Simulation summary

HSEsol run on GeBi₂Se₂Te₂, 2D slab finished: calculated Eg (direct) = 0.915 eV
HSE06@PBE run on ordered Ga₀.₂Al₀.₈P (Cm) finished: calculated Eg (direct) = 2.818 eV
DFT-PBE run on rock-salt lanthanum monoarsenide (remark: doubtful) finished: DOS within ~0.2 eV of EF = 0.085 states/eV per atom
rev-vdW-DF2 run on SnPbSbH (Amm2), lattice fixed to that of PbSnSbF finished: DOS within ~0.2 eV of EF = 0.405 states/eV per atom, average band velocity magnitude at EF = 7.487 10⁵ m/s
RPBE run on Bi₂TlIn (P3m1) finished: DOS within ~0.2 eV of EF = 0.078 states/eV per atom
GW (G0W0 from PBE) run on AlGaAsSb (P3m1), lattice fixed to that of GaAlPSb finished: calculated Eg (direct) = 1.023 eV
DFT-PBEsol run on SnZrTe₄, 2D slab, -2% in-plane biaxial strain (remark: doubtful) finished: DOS within ~0.2 eV of EF = 0.360 states/eV per atom
GW (G0W0 from PBE) run on ordered AlSe₀.₅S₀.₅ (P6̄m2) finished: calculated Eg (direct) = 3.278 eV
vdW-DF run on MoGa2 (P63/mmc) (remark: doubtful: it includes the strain energy of another functional's geometry) finished: ΔEf = 0.5 eV atom⁻¹
DFT-PBE run on tetragonal zircon bismuth vanadium tetraoxide (I4₁/amd), -2.4% [110] uniaxial strain finished: cell volume per atom = 15 Å³ per atom [experiment: unstrained BiVO4 (I41/amd): volume 14.63 Å³/atom (diffraction)]
PET-OMat-S (machine-learned potential) run on ScYB₂N₄ (P2/m) (remark: without LO-TO splitting) finished: highest-frequency Γ mode without LO–TO splitting = 821 1/cm
DFT-PBE run on disodium peroxide (NaO) (P4₂/mmc) finished: ρ_calc = 1.953 g cm⁻³, avg. NN distance rNN = 2.133 Å, lattice constant a = 4.074 Å, c lattice constant = 3.995 Å, mean Na-site bond distance (CN = 4) = 2.269 Å [experiment: NaO (hexagonal, P-62m): density 2.6 g/cm³]
DFT-r2SCAN run on Ga₂Cd₄O₇ (P6₃/mmc), lattice fixed to that of Zn₄Ga₂O₇ (remark: doubtful: the gap is so narrow that the bands may be crossed or inverted) finished: calculated Eg (direct) = 0.043 eV
rev-vdW-DF2 run on calcium subnitride (Ca₂N) (R3̄m) finished: cell volume per atom = 24 Å³ per atom [experiment: volume 24.02 Å³/atom (298 K, diffraction)]
GFN1-xTB (tight binding) run on Sn₅SiGe₆ (P31m), (0001) biaxial strain, ε = +1% finished: strain energy = 2.037 meV atom⁻¹, average in-plane stress (tensile positive) = 1.156 GPa
PET-OMat-S (machine-learned potential) run on orthorhombic palladium monosilicide finished: cell volume per atom = 15 Å³ per atom [experiment: volume 14.51 Å³/atom (diffraction)]
DFT-PBE run on PbGe₃ (P3m1), lattice fixed to that of SnGe₃ finished: DOS within ~0.2 eV of EF = 0.141 states/eV per atom
DFT-PBEsol run on Bi₃SbSeTe₅ (Cm) finished: ΔEf = -0.2 eV atom⁻¹
HSE06@PBE run on ordered In₀.₅Ga₀.₅Se, 2D slab, uniaxially strained by +2% along a shortest lattice vector finished: calculated Eg (direct) = 2.380 eV
DFT-PBEsol run on RuNb (P6̄m2), lattice fixed to that of MoRu (remark: doubtful) finished: lowest zone-center optical phonon frequency (negative if imaginary) = 81.70 1/cm
PET-OMAD-S (machine-learned potential) run on AlAg (Cmmm), under 5 GPa finished: cell volume per atom = 16 Å³ per atom [experiment: AlAg (R-3m) at ambient pressure: volume 17.18 Å³/atom (diffraction)]
DFT (LDA) run on SrSe (Fm-3m), on the lattice of SrTe finished: GH = 19.25 GPa, isotropic Young's modulus in the Voigt–Reuss–Hill (VRH) scheme = 43.41 GPa, elastic stiffness coefficient c11 = 41.36 GPa, elastic stiffness coefficient c12 = 8.49 GPa, elastic stiffness coefficient c44 = 21.38 GPa
PET-OMat-S (machine-learned potential) run on alpha-anhydrous magnesium sulfate, +2.4% [010] uniaxial strain finished: cell volume per atom = 12 Å³ per atom [experiment: unstrained MgSO4 (Cmcm): volume 10.96 Å³/atom (4 K, diffraction)]
PBE+D3(BJ) run on SnSi₅C₆ (R3), (0001) biaxial strain, ε = +0.8% finished: me* = 0.37 mₑ